Compound; Symmetry; observed; Functional; Formation energy [eV/atom]
tetragonal iron trigallide (FeGa3); P42/mnm; formation enthalpy = -99.2 kJ/mol (powder, 298 K, direct synthesis calorimetry); DFT-r2SCAN; -0.10